crystal	symmetry	method	calculated smallest direct gap [eV]	observed
Ba<sub>2</sub>WO<sub>5</sub>	Pnma	RS-DDH	4.991	band gap 3.9 eV (powder, UV-vis diffuse reflectance)